DFT results

| Compound | Space group | observed | Theory | Result |
|---|---|---|---|---|
| sanbornite (BaSi2O5) | - | - | DD-r2SCANH with spin-orbit coupling | DD-r²SCANH Eg(min. direct) − Eg(fundamental) 0.16 eV |
| RbBiS2 | R-3m | band gap = 1.36 eV (300 K, thermal gap) | HSE06 | computed energy band gap 2.03 eV |
| NaPBr6 | R3 | - | r²SCAN | magnetization M 0.00 μB per atom |
| Ca2Bi2Se2S3 | R-3m | - | r²SCAN | mass density 5.18 g/cm³; signed distance to the hull of all other phases (positive above) 14 meV per atom |